{"compound": "tungsten molybdenum sulfide (WMoS4)", "system": "sheet, +1.5% biaxial strain in its plane", "method": "DFT-LDA", "energy relative to the unstrained cell [meV/atom]": 6.773, "mean in-plane stress, positive in tension [N/m]": 2.615}
{"compound": "A15 Cr3Pt", "space_group": "Pm-3n", "system": "started as P42/mmc", "experimental value": "volume = 13.03 Å³/atom (diffraction)", "method": "revTPSS", "volume [Å³ per atom]": 12.2}